rhombohedral magnesium tin fluoride (MgSnF₆) in R3̄, #148 / HSE06 hybrid DFT / computed energy band gap 5.93 eV
rhombohedral Hf₂PSe₂ in R3̄m, #166 / HISS+SOC / computed energy band gap 0.00 eV
ZrIrCoAl in F-43m / r2SCAN meta-GGA / computed energy band gap 0.00 eV
orthorhombic Zr-Ir-Pt-Au compound ZrIrPtAu in Pmmm, #47 / HSE06 hybrid DFT / computed energy band gap 0.00 eV
orthorhombic Mg-Ta-Pt compound MgTaPt₂ in Pmm2, #25 / HSE06 hybrid DFT / computed energy band gap 0.00 eV
Ga2AlN3 in P3m1, at 10 GPa / HSE06 hybrid DFT / computed energy band gap 3.98 eV [observed: Ga2AlN3 (alloy, P63mc): band gap 4.09 eV (film, photoluminescence peak)]
monoclinic ordered Cd₀.₆Zn₀.₄Se₀.₂S₀.₆Te₀.₂ in Cm, #8 / DFT (PBEsol) / computed energy band gap 0.38 eV
orthorhombic Al₅N₂P₃ in Imm2, #44 / GW (G₀W₀@r2SCAN) / computed energy band gap 1.14 eV
monoclinic scandium niobium telluride (Sc₄NbTe₄) in C2/m, #12 / HSE06 hybrid DFT / computed energy band gap 0.00 eV
SrNiGe3 in Fmm2 / HSE12s / computed energy band gap 0.00 eV
orthorhombic Hg₂MgSSe₂ in Cmc2₁, #36 / HISS / computed energy band gap 1.67 eV
BeRuTi2 in P4/mmm / r2SCAN meta-GGA / computed energy band gap 0.00 eV